Volume: theory against experiment

TaSbO4 (Pnna). Calculations give 13.59 Å³/atom with r2SCANh, 14.13 Å³/atom with PBE, 13.69 Å³/atom with HSE06, 13.69 Å³/atom with r2SCAN and 13.48 Å³/atom with r2SCAN+rVV10. Experiment gives 13.37 Å³/atom (diffraction).

MnC2O4·3H2O (Pcca). Calculations give 10 Å³/atom with r2SCAN+U+rVV10. Experiment gives 10.60 Å³/atom (293 K, diffraction).

BaSn (Cmcm). Calculations give 40.32 Å³/atom with PBE, 38.11 Å³/atom with PBEsol, 39.95 Å³/atom with mBEEF, 39.95 Å³/atom with r2SCAN and 36.93 Å³/atom with LDA. In the lab it is 38.53 Å³/atom (diffraction).

K2Co3(SO4)3(OH)2·2H2O (Cmc21). Calculations give 10.97 Å³/atom with r2SCAN+U. Measurements give 10.96 Å³/atom (173 K, diffraction).

C12H8O2N4 (C2/m). Calculations give 9.746 Å³/atom with HSE06+D3(BJ), 9.398 Å³/atom with r2SCAN+D3(BJ), 9.818 Å³/atom with SevenNet-l3i5+D3(BJ) (machine-learned potential), 9.27 Å³/atom with r2SCAN+rVV10 and 9.438 Å³/atom with rVV10. Measurements give 9.90 Å³/atom (173 K, diffraction).

skutterudite CoSb3. Calculations give 22.94 Å³/atom with r2SCAN+D4, 23.21 Å³/atom with r2SCAN, 23.68 Å³/atom with PBE, 22.15 Å³/atom with LDA and 22.67 Å³/atom with PBEsol. Experiment gives 23.69 Å³/atom (diffraction) and 23.05 Å³/atom (diffraction).

sarcopside-type Co3(PO4)2 (P21/c). Calculations give 11.19 Å³/atom with r2SCAN+U. Measurements give 11.17 Å³/atom (diffraction) and 12.29 Å³/atom (diffraction).

RbAg7S4 (P4/n). Calculations give 21.46 Å³/atom with r2SCAN. Experiment gives 21.46 Å³/atom (diffraction).

Zn2Ge3O8 (P4332). Calculations give 10.71 Å³/atom with HSE06, 10.57 Å³/atom with r2SCANh, 10.45 Å³/atom with r2SCAN0 and 10.67 Å³/atom with r2SCAN. Measurements give 10.65 Å³/atom (diffraction).

Mn (I-43m). Calculations give 11.15 Å³/atom with PET-OMat-S (machine-learned potential), 14.3 Å³/atom with r2SCAN and 12.44 Å³/atom with MEAM (force field). Measurements give 12.20 Å³/atom (diffraction).

orthorhombic AgNbO3 (Pbcm). Calculations give 12.25 Å³/atom with PBE0, 12 Å³/atom with PBEsol, 11.6 Å³/atom with LDA, 12.26 Å³/atom with HSE06 and 12.21 Å³/atom with revTPSS. In the lab it is 12.15 Å³/atom (292 K, diffraction).

C8H8BrN3O2S (P-1). Calculations give 10.99 Å³/atom with r2SCAN+rVV10. Measurements give 11.59 Å³/atom (292 K, diffraction).